1. C₁₈H₁₂N₄ in P1̄, no. 2: rVV10 mean atomic volume 11 Å^3/atom [lab value: volume = 11.19 Å³/atom (295 K, diffraction)]
2. SnInSbTe4, sheet: revTPSS (remark: doubtful) E_vac − E_VBM 5.2 eV
3. chalcopyrite cadmium tin diarsenide in I4̄2d, no. 122, -1.5% isotropic strain within the (001) plane: HSE06 mean atomic volume 28 Å^3/atom
4. In4AlP3SbAs in Cc, P1 order with 100% unlike pairs: HSE06 mean atomic volume 27 Å^3/atom
5. Ru₅Si₃ in Cmmm, no. 65: r2SCAN magnetic moment 0.2 μ_B/atom
6. Mn2RuC6P6 in P-31m: PBEsol ρ_calc 2.738 g/cm^3, average nearest-neighbor distance ⟨d_NN⟩ 1.747 angstrom, unit-cell edge length a 6.723 angstrom, cell parameter along the c axis 7.263 angstrom, mean first-shell distance ⟨R⟩ for the P site 1.616 angstrom
7. Al2CoSn in P63/mmc: SevenNet-l3i5 (machine-learned potential) E_form -0.2 eV atom⁻¹
8. In4AlAs5 in Cm, -0.75% biaxial strain in the (100) plane: HSE06 unit-cell edge length a 14.10 angstrom, lattice parameter b 4.221 angstrom, cell parameter along the c axis 10.34 angstrom, ρ_calc 5.311 g/cm^3, average nearest-neighbor distance ⟨d_NN⟩ 2.558 angstrom, minimum first-shell distance around In 2.619 angstrom
9. NiW₇ in I4/mmm, no. 139: MACE-MPA-0 (machine-learned potential) E_form 0.1 eV atom⁻¹
10. MgRu₂Ta in Fm3̄m, no. 225: PBEsol computed energy gap 0.0 eV
11. Bi₂Ge₂Se₅ in Cm, no. 8: HSE12 computed minimum direct band gap 0.880 eV
12. AgCr₄O₈Zn in F4̄3m, no. 216: r2SCAN mean atomic volume 11 Å^3/atom
13. C₂GeSi in P3m1, no. 156, external pressure of 8 GPa: HSE06 change in cell volume -3.400 %
14. B19 AuTi, +0.75% axial strain in the [010] direction: r2SCAN unit-cell edge length a 4.599 angstrom, lattice parameter b 3.006 angstrom, cell parameter along the c axis 4.906 angstrom, ρ_calc 11.99 g/cm^3, average nearest-neighbor distance ⟨d_NN⟩ 2.833 angstrom, minimum first-shell distance around Au 2.833 angstrom [lab value: AuTi (Pmma): a = 4.6, b = 2.93, c = 4.85 Å (powder, X-ray diffraction, on the paper's own axes)]
15. AlCuPt₃Ti in Amm2, no. 38: PBEsol mean atomic volume 14 Å^3/atom
16. C₇H₅BrO₂ in P2₁, no. 4: r2SCAN+D3(BJ) mean atomic volume 11 Å^3/atom
17. Au₃GaTe₄ in I4̄2m, no. 121: PBEsol softest optical mode frequency at q = 0 (negative if unstable) 32.05 1/cm
18. K₃SeTaTe₃ in R3m, no. 160, -1% axial strain in the [0001] direction: r2SCAN mean atomic volume 38 Å^3/atom
19. AuBaSn₃ in I4mm, no. 107: r2SCAN unit-cell edge length a 5.060 angstrom, cell parameter along the c axis 11.17 angstrom, ρ_calc 8.017 g/cm^3, average nearest-neighbor distance ⟨d_NN⟩ 2.962 angstrom, minimum first-shell distance around Ba 3.750 angstrom, maximum first-shell Ba–neighbour separation r_max 4.464 angstrom [lab value: a = 4.997, c = 11.111 Å (293 K, diffraction)]
20. Al₅As₄P in R3̄m, no. 166: PBEsol mean atomic volume 18 Å^3/atom
21. Be₂Cd₃Se₄Te in R3m, no. 160, +1% axial strain in the [0001] direction: r2SCAN strain-induced change in total energy 0.747 meV per atom, tension-positive uniaxial stress 0.953 GPa
22. Ag2MnSiSSe3 in Cm: MACE-MPA-0 (machine-learned potential) softest optical mode frequency at q = 0 (negative if unstable) 40.23 1/cm
23. Zr4Rh4SbAs3 in P-43m, -1.5% uniaxial strain along [001]: PBEsol (remark: doubtful) effective mass of electrons 0.32 m_0
24. GeTa in F4̄3m, no. 216: r2SCAN mean density of states in a window of roughly ±0.2 eV centred on E_F 0.693 states/eV per atom, ⟨v_F⟩ 4.332 10⁵ m/s
25. B₆Hf₂Ta in P6/mmm, no. 191: PET-MAD-S 1.6 (machine-learned potential) modulus of rigidity (Hill average) 211.2 GPa, modulus of elasticity (Hill average) 478.4 GPa, elastic modulus C11 503.4 GPa, elastic modulus C12 52.00 GPa, elastic modulus C13 114.7 GPa, elastic modulus C33 386.2 GPa
26. Al₂WZr₂ in P4/mbm, no. 127: RPA@r2SCAN E_form -0.2 eV atom⁻¹
27. MgPb₂SeSn₃Te₅ in Cm, no. 8: r2SCAN mean atomic volume 32 Å^3/atom
28. Au₃NbSeTe₃ in R3m, no. 160: PBEsol mean atomic volume 29 Å^3/atom
29. Hf₃O₁₀Zr₂ in R3̄m, no. 166: PBEsol E_form -3.5 eV atom⁻¹
30. GdO2 in P42/mnm: r2SCAN magnetic moment 2.0 μ_B/atom
31. strontium silicofluoride (SrSiF₆) in R3̄, no. 148: optPBE-vdW computed minimum direct band gap 7.649 eV
32. As₄La₅P in I4/mmm, no. 139: r2SCAN ρ_calc 5.792 g/cm^3, average nearest-neighbor distance ⟨d_NN⟩ 3.067 angstrom, unit-cell edge length a 4.365 angstrom, cell parameter along the c axis 30.85 angstrom, mean bond length between the P site and its 6 nearest neighbours 3.071 angstrom